DFT results

Within SCAN, Ti4MoAl3 (I4/mmm, #139) (remark: doubtful: it includes the strain energy of another functional's geometry) is found to have an enthalpy of formation of -0.39 eV per atom.
Within HSE06 hybrid DFT, CaYSn2 (P4/mmm) is found to have a cell volume per atom of 27.3 Å3/atom.
CaInCl3 (Cmcm, #63) was studied in r2SCAN meta-GGA, where its theoretical bandgap equals 3.71 eV.
Within r2SCAN meta-GGA, NbWCuAl3 (R3m, #160) is found to have a density of states within about 0.2 eV of the Fermi energy of 0.279 states/eV per atom.
SnGeSeTe (P2_1/m, #11) was studied in DFT-LDA, where its enthalpy of formation equals -0.16 eV per atom.
Measurements on Al2Cu (I4/mcm) find a formation enthalpy of -9.75 kcal/mol (298 K). Within r²SCAN+rVV10, fluorite-type Al2Cu (remark: doubtful: it includes the strain energy of another functional's geometry) is found to have an enthalpy of formation of -0.19 eV per atom.
Cs2AgCl (P4/mmm) was studied in DFT-LDA, where its effective mass of electrons equals 0.35 m₀.
Within HISS, LaCo3Pd2 (Cmmm, #65) (-3% uniaxial deformation along [010]) (remark: doubtful: the cells may be in different spin or electronic states, so their differences needn't come from the stated change) is found to have a net magnetization of 0.94 μ_B/atom.
NaLiSc2Te4 (I-4, #82) was studied in mBEEF, where its enthalpy of formation equals -1.18 eV per atom.
Within PET-OMAD-S (machine-learned potential), Zn4SnS3Se2 (Imm2, #44) is found to have a cell volume per atom of 18.2 Å3/atom.
Within HSE03, Ir2MgAl (P4/mmm) (remark: without LO-TO splitting) is found to have a maximum zone-center phonon frequency (no LO-TO splitting) of 393 cm-1.
half-Heusler LiZnAs was studied in PET-MAD-S 1.6 (machine-learned potential), where its mean phonon thermal conductivity κph at a temperature of 300 K equals 6.529 W m-1 K-1 and its lattice thermal conductivity (κxx + κyy + κzz)/3 at room temperature with one isotope per element equals 6.721 W m-1 K-1.
Within PET-OMAD-S (machine-learned potential), SrInAlGe2 (P3m1, #156) (remark: without LO-TO splitting) is found to have a maximum zone-center phonon frequency (no LO-TO splitting) of 254 cm-1.
Within r2SCAN meta-GGA, LiPdAu6 (I4/mmm, #139) is found to have a lowest optical phonon frequency at Γ (imaginary shown as negative) of 51.52 cm-1.
CdZn5S4Te2 (Cm, #8) was studied in Stillinger-Weber (force field), where its B0 equals 84 GPa.
Within r²SCAN+SOC, Ga3SbNAs3 (Amm2, #38) (at the lattice parameters of Ga3AlNAs3) is found to have a density of states within about 0.2 eV of the Fermi energy of 0.310 states/eV per atom.
Mg2CdZnTe4 (Amm2, #38) was studied in DFT (PBEsol), where its cell volume per atom equals 32.1 Å3/atom.
HfSb2 (P4/nmm, #129) was studied in r²SCAN+rVV10+SOC, where its density of states within about 0.2 eV of the Fermi energy equals 0.338 states/eV per atom.
L12 Pt3Al (-2.25% uniaxial deformation along [111]) was studied in DFT (PBEsol), where its cell volume per atom equals 14.4 Å3/atom.
SrGeF6 (Fm-3m) was studied in HSE06 hybrid DFT, where its effective mass of electrons equals 0.61 m₀.
Within HSE06 hybrid DFT, Ca2Ag2SeTeF2 (P4mm, #99) is found to have a theoretical bandgap of 1.67 eV.
Within DFT (PBEsol), Li4Te3S (P1) is found to have an enthalpy of formation of -0.75 eV per atom.
Within HSE06 hybrid DFT, W2VMo (Fm-3m, #225) is found to have an enthalpy of formation of -0.10 eV per atom.
Ti3Ir2NiInAl2 (Amm2, #38) was studied in optPBE-vdW, where its cell volume per atom equals 15.7 Å3/atom.
Cu3Ag3Al2 (P-62m) was studied in PET-OMAD-S (machine-learned potential), where its cell volume per atom equals 14.3 Å3/atom.
InGa3Se4Te2 (Cm, #8) was studied in HSE06 hybrid DFT, where its theoretical bandgap equals 1.46 eV.
HfRhPdCu (Pmmm, #47) was studied in PET-OMAD-S (machine-learned potential), where its enthalpy of formation equals -0.70 eV per atom.
Within r2SCAN meta-GGA, ScInAl2N4 (P-4m2, #115) (P = 5 GPa) is found to have a unit-cell parameter a of 3.251 angstrom, a lattice constant c of 9.275 angstrom, a mass density of 4.569 g/cm³, a mean nearest-neighbor separation of 1.952 angstrom, a shortest center-to-vertex distance in the In coordination polyhedron of 2.124 angstrom and a distance from In to its farthest first-shell neighbor of 2.124 angstrom.
Within r2SCAN meta-GGA, Sr2MgAu (Amm2) is found to have a density of states within about 0.2 eV of the Fermi energy of 0.677 states/eV per atom, an average electron speed at the Fermi level of 4.274 10⁵ m/s, a Drude plasma energy ħω_p averaged over directions of 3.618 eV and a direction-averaged ρλ of 21.33 10⁻¹⁶ Ω m².
MgAgF3 (R-3, #148) was studied in DFT (PBEsol) (remark: without LO-TO splitting), where its maximum zone-center phonon frequency (no LO-TO splitting) equals 440 cm-1.
In experiments on AgAlTe2 (I-42d), the volume is 29.31 Å³/atom (diffraction). AgAlTe2 (R-3m, #166) was studied in DFT (PBEsol), where its cell volume per atom equals 23.8 Å3/atom.
Sc3AlN4 (R-3m) was studied in DFT (PBEsol), where its cell volume per atom equals 10.4 Å3/atom.